Computed values

monoclinic Al2Ge2O7 in C2/m, monoclinic / HSE06 / computed minimum direct band gap: 5.48 eV / volumetric mass density: 4.84 g/cm^3 / E_hull (compound itself excluded from the hull): 111 meV atom⁻¹
Cd3TeO6 in P21/c / r2SCAN / r2SCAN high-frequency relative permittivity: 4.47
AlSbF6 in R-3 / r2SCAN / formation energy: -3.07 eV atom⁻¹
orthorhombic NaLiO in Cmce, orthorhombic / r2SCAN+U / volumetric mass density: 2.17 g/cm^3 / E_hull (compound itself excluded from the hull): 109 meV atom⁻¹
AcCu2Si2 in I4/mmm / r2SCAN+rVV10 / formation energy: -0.53 eV atom⁻¹
rhombohedral BiB3O6 in R3, rhombohedral / r2SCAN / optical permittivity ε_opt: 3.21 / min ω_opt(Γ): 100 cm⁻¹ / maximum zone-center phonon frequency with LO-TO splitting: 1491 cm⁻¹ [expt.: BiB3O6 (monoclinic, C2): electronic permittivity = 2.9 (single crystal, along b, 300 K, polarized IR reflectivity)]
CsSn5 in P6/mmm / r2SCAN+rVV10, for the best-conducting or the mean polarisation / lowest plasmon energy ħω_p (highest-conductivity or averaged polarization): 10.49 eV
tetragonal NaTa4O6 in P4/mmm, tetragonal / r2SCAN+rVV10 / volumetric mass density: 10.18 g/cm^3 / E_hull (compound itself excluded from the hull): 69 meV atom⁻¹ / atomization energy per atom: 7.20 eV atom⁻¹ / electronic density of states at the Fermi level N(EF): 0.18 per eV per atom